Zr₂N₂Se (P6₃/mmc) (biaxially strained by +1% in the (0001) plane) was studied in HSE06, where its volume equals 15 Å³/atom.

Sr2MnI6 (P-31m) was studied in r2SCAN+rVV10, where its formation energy equals -1.8 eV/atom.

Within PBEsol, antifluorite Li₂O (+1.6% axial strain in the [110] direction) is found to have a lowest optical phonon at the zone centre (negative if imaginary) of 420.1 cm⁻¹, a mean lattice thermal conductivity at 300 K of 17.96 W/(m K) and a mean lattice thermal conductivity at 300 K with a single isotope of each element of 18.45 W/(m K).

ZrSn3S7Se (P3m1) was studied in HSE06+D3(BJ), where its bulk modulus equals 43 GPa.

Within r2SCAN, silver iodide (AgI) (Fm3̄m) is found to have a static dielectric constant of 18. Experimentally, AgI (sphalerite, F-43m) has a static permittivity of 10.

cadmium oxide (CdO) (R3m) was studied in r2SCAN, where its lowest optical phonon at the zone centre (negative if imaginary) equals 37.29 cm⁻¹.

zirconium aluminum carbide (Zr₆AlC) (R3̄) was studied in PBEsol, where its volume equals 20 Å³/atom.

Within r2SCAN, strontium rhodium aluminum silicide (SrRhAl₄Si₂) (P4/mmm) is found to have a density of states within about 0.2 eV of the Fermi level of 0.200 states/eV per atom.

Within HISS, Ta5V (P4/mmm) is found to have a density of states within about 0.2 eV of the Fermi level of 1.021 states/eV per atom.

SnCdS2 (Pmmm) was studied in r2SCAN+rVV10, where its density of states within about 0.2 eV of the Fermi level equals 0.152 states/eV per atom and its mean Fermi velocity equals 7.506 10⁵ m/s.

GeTe (Cmcm) was studied in rVV10, where its volume equals 32 Å³/atom. In the lab, GeTe (Fm-3m) shows a volume of 26.81 Å³/atom (diffraction).

the Pt-Al compound PtAl₇ (C2/m) was studied in SCAN, where its density of states within about 0.2 eV of the Fermi level equals 0.325 states/eV per atom.